First-principles data

Q: What does r2SCAN give for S2W (space group Fd-3m, no. 227)?
A: The ν (Hill average) is 0.233, the polycrystalline longitudinal sound velocity is 4.490 km/s, the vt (polycrystal) is 2.648 km/s and the θD from the mean sound velocity is 335.8 K.
Experimentally, S2W (2M (monoclinic, 1T' layers), C2/m) has a Debye temperature of 213.4 K (powder, calorimetric, heat capacity).

Q: What does PBEsol give for zinc-blende CSn?
A: The ν (Hill average) is 0.232, the Vickers hardness HV from an empirical formula is 13.21 GPa, the polycrystalline longitudinal sound velocity is 6.069 km/s, the vt (polycrystal) is 3.588 km/s and the θD from the mean sound velocity is 469.9 K.

Q: What does r2SCAN give for L12 In3Sc?
A: The ν (Hill average) is 0.326, the polycrystalline longitudinal sound velocity is 3.712 km/s, the vt (polycrystal) is 1.885 km/s and the θD from the mean sound velocity is 222.0 K.

Task: estimate the rev-vdW-DF2 result for MoZn3 (space group Pm-3m, no. 221).
Answer: ν (Hill average) 0.270, polycrystalline longitudinal sound velocity 5.378 km/s, vt (polycrystal) 3.020 km/s and θD from the mean sound velocity 413.3 K

Task: estimate the PBEsol result for B2 IrAl (space group Pm-3m).
Answer: ν (Hill average) 0.324, polycrystalline longitudinal sound velocity 5.314 km/s, vt (polycrystal) 2.713 km/s and θD from the mean sound velocity 381.1 K

Task: estimate the PBEsol result for Cs2HgSe (space group Fm-3m, no. 225) (using the Cs2HgTe cell parameters) (remark: doubtful).
Answer: ν (Hill average) 0.231

Task: estimate the PBEsol result for CdO8Sc4Zn (space group F-43m, no. 216).
Answer: ν (Hill average) 0.320, polycrystalline longitudinal sound velocity 7.216 km/s, vt (polycrystal) 3.716 km/s and θD from the mean sound velocity 535.5 K

Q: What does optB88-vdW give for GaLaO3 (space group Pm-3m, no. 221)?
A: The ν (Hill average) is 0.250, the polycrystalline longitudinal sound velocity is 6.777 km/s, the vt (polycrystal) is 3.913 km/s and the θD from the mean sound velocity is 563.9 K.

Task: estimate the PBE result for GeO3Ti (space group Pm-3m, no. 221).
Answer: ν (Hill average) 0.301, polycrystalline longitudinal sound velocity 7.796 km/s, vt (polycrystal) 4.157 km/s and θD from the mean sound velocity 609.2 K

Task: estimate the LDA result for zinc-blende OZn.
Answer: ν (Hill average) 0.384, polycrystalline longitudinal sound velocity 5.997 km/s, vt (polycrystal) 2.599 km/s and θD from the mean sound velocity 387.2 K
When OZn (P63mc) is measured, the transverse speed of sound is 2945 m/s (single crystal, thickness shear mode). When OZn (wurtzite, P63mc) is measured, the Poisson's ratio is 0.35 (single crystal, average computed from measured stiffnesses) and the Debye temperature is 416 K (calorimetric, low-temperature limit). When OZn (zincite, P63mc) is measured, the longitudinal speed of sound is 6.4 km/s.

Q: What does LDA give for Ni2Y (space group Fd-3m, no. 227)?
A: The ν (Hill average) is 0.330, the polycrystalline longitudinal sound velocity is 5.239 km/s, the vt (polycrystal) is 2.639 km/s and the θD from the mean sound velocity is 363.6 K.
When Ni2Y (F-43m) is measured, the Debye temperature is 295 K (polycrystal, calorimetric, Cp/T against T² below 4 K).

Task: estimate the PBEsol result for perovskite KZnF3 (space group Pm-3m).
Answer: ν (Hill average) 0.302, polycrystalline longitudinal sound velocity 5.753 km/s, vt (polycrystal) 3.063 km/s and θD from the mean sound velocity 429.9 K
In experiments on it, the Poisson's ratio is 0.289 (cubic perovskite, 295 K, Hill average of measured single-crystal elastic constants, ultrasonic pulse), the longitudinal speed of sound is 5.733 km/s (cubic perovskite, 295 K, isotropic Hill average of measured single-crystal elastic constants, ultrasonic pulse), the transverse speed of sound is 3.121 km/s (perovskite, 295 K, Hill average of measured single-crystal constants, ultrasonic pulse) and the Debye temperature is 437.3 K (perovskite, 295 K, from elastic constants, Hill average of measured single-crystal constants, ultrasonic pulse).

Q: What does PW91 give for AlSb (space group F-43m, no. 216)?
A: The ν (Hill average) is 0.255, the Vickers hardness HV from an empirical formula is 4.424 GPa, the polycrystalline longitudinal sound velocity is 4.649 km/s, the vt (polycrystal) is 2.667 km/s and the θD from the mean sound velocity is 283.9 K.
As measured, it has a Poisson's ratio of 0.268 (isotropic average of measured elastic constants), a Knoop hardness of 4 GPa, a longitudinal speed of sound of 4.91 km/s, a transverse speed of sound of 2.84 km/s and a Debye temperature of 292 K.

Q: What does LDA give for rock-salt SrS (space group Fm-3m)?
A: The ν (Hill average) is 0.238, the polycrystalline longitudinal sound velocity is 5.358 km/s, the vt (polycrystal) is 3.143 km/s and the θD from the mean sound velocity is 350.9 K.

Task: estimate the PBE result for Ge3As4 (space group P-43m).
Answer: ν (Hill average) 0.253, polycrystalline longitudinal sound velocity 4.070 km/s, vt (polycrystal) 2.342 km/s and θD from the mean sound velocity 267.8 K

Q: What does PBE give for CaIn (space group Pm-3m, no. 221)?
A: The ν (Hill average) is 0.243, the polycrystalline longitudinal sound velocity is 3.709 km/s, the vt (polycrystal) is 2.161 km/s and the θD from the mean sound velocity is 231.4 K.